Computed values

compound & symmetry & system & method & remark & result & observed \\
\hline
TiIr2 & No. 65 & - & r2SCAN+rVV10 & - & density of states within about 0.2 eV of the Fermi level 0.562 states/eV per atom & - \\
RuAgZnSn & No. 216 & - & PBEsol & doubtful: differences from other cells or methods may come from unequal k-meshes, smearings or other settings & shear modulus (Hill average) 21.09 GPa; Young's modulus (Hill average) 60.39 GPa; elastic constant C11 149.9 GPa; elastic constant C12 145.6 GPa; elastic constant C44 60.25 GPa & - \\
SrCaLa4In2N2 & I4/mmm & - & HSE06 & doubtful: the cell and its end members may not have kept one structure & energy of mixing from SrLa2InN and CaLa2InN in the P4/mmm structure 2.184 meV/atom & - \\
3R-MoS2 & R3m & +3% uniaxial strain along [11-20], other dimensions held & HSE06+D3(BJ) & - & theoretical band gap 1.22 eV & - \\
Ba2In2O5 & No. 46 & - & HSE06 & - & theoretical smallest direct gap 2.203 eV & optical gap = 2.94 eV (at an unstated temperature, by diffuse reflectance spectroscopy, on a polycrystal) \\
TaC & No. 63 & constrained to the TaB lattice & HSE06 & - & theoretical band gap 0.00 eV & - \\
HfTa2WC4 & No. 25 & - & optB88-vdW & - & density of states within about 0.2 eV of the Fermi level 0.306 states/eV per atom & - \\
LiHfNO & P-6m2 & - & MACE-MPA-0 (machine-learned potential) & - & volume 12.0 Å³ per atom & - \\